Calculated properties

[r²SCAN] Ru2Si in Pnma, (010) surface, 8.0 Å film: DOS within ~0.2 eV of EF = 0.687 states/eV per atom
[HISS] H2MnPCO6 in C2/m, As substituting for P, 1 in 4: computed largest energy gap near the Fermi level = 5.346 eV, computed electronic gap between occupied and empty levels = 5.346 eV, M_tot per cell = 20 μB, maximum site-projected spin moment = 4.489 μB
[r²SCAN] MgPt₃ intermetallic in I4/mmm, neutral antisite Pt on the Mg sublattice (PtMg), simulation box of 32 atoms: DOS within ~0.4 eV of EF = 0.744 states/eV per atom
[LDA] (100) NaZnAsO₄ surface in I4̄, t_film = 7.7 Å (remark: doubtful: it includes the strain energy of another functional's geometry): specific surface energy = 0.82 J/m²
[r2SCAN+D3(BJ)] CaBi intermetallic in P4/mmm, (110) surface, t_film = 10.5 Å (remark: doubtful): DOS within ~0.2 eV of EF = 0.300 states/eV per atom
[r2SCAN+D3(BJ)-ATM] NaSeAsS in Cc, neutral antisite S on the Se sublattice (SSe), 32-site supercell, all Δμ = 0 relative to the elemental phases (remark: doubtful: it includes the strain energy of another functional's geometry): E_form = -0.15 eV
[HSE06] cesium rubidium bromide (CsRb₄Br₅) in I4/mmm, (110) surface, t_film = 13.9 Å: electron affinity χ = 1.24 eV
[mBEEF] LaAs5 in P21/m, neutral As vacancy (3-fold site), 36-atom cell, As-rich (remark: doubtful: it includes the strain energy of another functional's geometry): E_form = 0.53 eV
[SevenNet-0 (machine-learned potential)] In₅N₂PAs₂ in Imm2: formation enthalpy = 0.03 eV/atom
[HSEsol] Cs₂PtCl₂Br₂ in Pmm2: computed largest energy gap near the Fermi level = 3.374 eV, computed electronic gap between occupied and empty levels = 3.374 eV
[r2SCAN-L] NiCuZnAl intermetallic in P4mm, (110) surface, t_film = 6.1 Å (remark: doubtful: it includes the strain energy of another functional's geometry): specific surface energy = 1.34 J/m²
[HISS] barium indium telluride (Ba₂InTe₄) in P2₁/m: DOS within ~0.4 eV of EF = 0.059 states/eV per atom
[r²SCAN] Pt2Ag3 in I4/mmm, (101) surface, 11.0 Å film: DOS within ~0.2 eV of EF = 0.446 states/eV per atom
[r²SCAN] LuCr₄Al₈ intermetallic in I4/mmm, neutral antisite Lu on the Al sublattice (LuAl) (12-fold site), 26-site supercell, all Δμ = 0 relative to the elemental phases (remark: doubtful: the cells may be in different spin or electronic states, so their differences needn't come from the stated change): E_form = 0.57 eV
[LDA] gold silver tin antimonide (Au₇AgSn₂Sb₂) in C2/m, neutral Au vacancy defect (VAu) (12-fold site), simulation box of 24 atoms: DOS within ~0.4 eV of EF = 0.421 states/eV per atom
[r2SCAN+SOC] Rh₃Pd intermetallic in P4/mmm, (110) surface, t_film = 7.6 Å (remark: doubtful: it includes the strain energy of another functional's geometry): specific surface energy = 2.41 J/m²
[EAM (force field)] TaNiPdAu in F222: volume = 15.2 Å³ per atom
[r2SCAN+SOC] Ce₂Pd₂Pb intermetallic in P4/mbm, (100) surface, t_film = 3.9 Å: vacuum work function = 3.23 eV
[LDA] Ca5Sb3 in P63/mcm, Pb substituting for Sb, 1 in 12: energy of substitution = 0.98 eV
[r2SCAN+rVV10] ScNiSn intermetallic in P6̄2m, (101̄0) surface, t_film = 18.5 Å: vacuum work function = 3.81 eV
[r2SCAN+SOC] Y₃Sc₂ intermetallic in R3̄m, neutral antisite Y on the Sc sublattice (YSc), 35-atom supercell, Y-rich conditions (remark: doubtful: it includes the strain energy of another functional's geometry): E_form = 0.18 eV
[HSEsol] BiSb₅SeTe₈ in Cm, two-dimensional (2D) nanosheet, 1-layer-thick film: computed direct band gap = 1.167 eV
[HSE06] Cs₆BiSbTe₆ in R3m: formation enthalpy = -0.88 eV/atom
[PBEsol+DMFT] nickel lead platinum oxide (Ni₂PbPtO₆) in R3, neutral Ni vacancy defect (VNi) (site 2 of 2), simulation box of 40 atoms: maximum PM-phase persistent d-shell moment = 1.754 μB, largest unscreened (instantaneous) d-shell local moment = 1.843 μB
[HSE06] Ga₃AlP₂As₂ in Pm: computed largest energy gap near the Fermi level = 2.092 eV, computed electronic gap between occupied and empty levels = 2.092 eV
[r2SCAN+rVV10] cadmium sulfide (CdS) in Pmmn, Cl dopant on a S site (ClS) (site 1 of 2), 1/12 substitution: computed largest energy gap near the Fermi level = 1.388 eV, computed electronic gap between occupied and empty levels = 0.000 eV; vs expt.: undoped CdS (P63mc): band gap = 2.58 eV (at 1.3 K)
[PET-OMat-S (machine-learned potential)] Ti₆SnGePt in P6̄: shear modulus (VRH average) = 49.21 GPa, E_Hill = 130.5 GPa, maximum zone-centre phonon frequency ω_max of the modelled cell = 278.2 cm-1, mixing enthalpy with respect to P6̄2m Ti₆Ge₂Pt and P6̄2m Ti₆Sn₂Pt = -4.261 meV per atom, isotropic Poisson ratio (VRH) = 0.325, polycrystalline P-wave velocity = 5.173 km s⁻¹
[r2SCAN+SOC] Sc₅Ru₄Rh intermetallic in P4/mmm (remark: doubtful: it includes the strain energy of another functional's geometry): formation enthalpy = -0.69 eV/atom
[RPA@r2SCAN] potassium tantalum niobium oxide (K₂TaNbO₆) in Imm2: mixing enthalpy with respect to Amm2 KNbO₃ and Amm2 KTaO₃ = -0.041 meV per atom
[BEEF-vdW] Se₁₈S₈I in P1, well-separated dopants: computed largest energy gap near the Fermi level = 0.580 eV, computed electronic gap between occupied and empty levels = 0.000 eV
[HSE06] MnIr₂Ni₆ intermetallic in P1̄, (010) surface, t_film = 8.5 Å (remark: not the ground state): computed energy gap = 0.00 eV
[r²SCAN] Ag₇Sn intermetallic in Fm3̄m, Pb dopant on a Sn site (PbSn), 1/4 substitution (remark: doubtful): DOS within ~0.4 eV of EF = 0.286 states/eV per atom